trigonal ordered Ga0.5Al0.5N in P3m1 | LAK | me* 0.26 m_e
cubic perovskite RuBaO3, at 6 GPa | PBE | magnetic moment 0.2 Bohr magnetons per atom; vs lab value: RuBaO3 (3C cubic perovskite, Pm-3m) at ambient pressure: saturation moment per atom = 0.16 μB